1. Hf$_{5}$NbC$_{3}$N$_{3}$ (P3m1), +1% equibiaxial strain in (0001): CHGNet 0.3.0 (machine-learned potential) strain-induced change in total energy 2.666 meV atom⁻¹, average in-plane stress (tensile positive) 3.531 GPa
2. rock-salt TiN (Fm-3m): DFT (PBEsol) atomic volume 9.3 Å3/atom [experiment: volume 9.49 Å³/atom (diffraction)]
3. NaBrF (I4/mmm): DFT (PBEsol) calculated lowest direct band-gap energy E$_{dir}$ 1.005 eV
4. NaLaZr$_{2}$O$_{6}$ (P4/mmm), P = 12 GPa: DFT (PBE) atomic volume 13.2 Å3/atom